* Hf6C5 (space group C2/m, #12), (10-1)-oriented surface: r2SCAN meta-GGA E_surf 2.01 J/m²
* samarium pyrogermanate pyrochlore: HSE06 hybrid DFT E_f -2.62 eV atom⁻¹
* MnZrN2 (space group Pnma, #62): HSE06 hybrid DFT magnetic moment 0.00 μB per atom
* Hg4Cd5ZnTe2S8 (space group C2, #5): r2SCAN meta-GGA electronic contribution to the dielectric constant from r2SCAN 7.70
* MgNiInTaO6 (space group R3, #146): HSE06 hybrid DFT calculated minimum direct band gap 4.86 eV
* Ti5Sn2N4 (space group P-6m2, #187): r2SCAN meta-GGA average surface energy of the equilibrium crystal shape 0.66 J/m², area fraction of the dominant facet family in the Wulff shape 63 %, ECS flatness 3.21, crystal elongation from the Wulff construction 1
* Na2Ni2C6O15 (space group R-3c): r²SCAN+U E_f -1.46 eV atom⁻¹
* CsHf6Si6Sb4Te2 (space group I4/mmm): r²SCAN+rVV10 magnetic moment 0.00 μB per atom
* LaAlSi2 (space group P-3m1, #164): r2SCAN meta-GGA calculated bandgap energy 0.00 eV
* ZnGa2SnN4 (space group Pc, #7): HSEsol calculated minimum direct band gap 2.24 eV, calculated fundamental gap including spin–orbit effects 2.24 eV, crystal density 6.53 g/cm^3
* ordered Sn0.25Ge0.25Si0.5 (space group I-42d, #122): r2SCAN meta-GGA crystal density 4.26 g/cm^3, energy relative to the most stable decomposition products 99 meV per atom, cohesive energy per atom 4.02 eV atom⁻¹
* Ni4B3 (space group Pnma, #62): r2SCAN meta-GGA mean atomic volume 8.2 Å^3/atom [observed: volume 8.36 Å³/atom (diffraction)]
* VP2O7 (space group P-1, #2): r2SCAN meta-GGA modulus of rigidity (G) 40 GPa, modulus of elasticity in tension 92 GPa
* ThNTe (space group P4/nmm): r2SCAN meta-GGA crystal density 8.68 g/cm^3, cohesive energy per atom 5.86 eV atom⁻¹, D(E_F) 0.147 per eV per atom
* Nb5Si3 (pentaniobium trisilicide) (space group I4/mcm, #140): r2SCAN meta-GGA mean energy for a set of vacant lattice sites 2.08 eV
* Fe9Ge2As (space group P6_3/mmc, #194): r2SCAN meta-GGA crystal density 8.06 g/cm^3, energy relative to the most stable decomposition products 43 meV per atom, cohesive energy per atom 4.42 eV atom⁻¹, D(E_F) 0.53 per eV per atom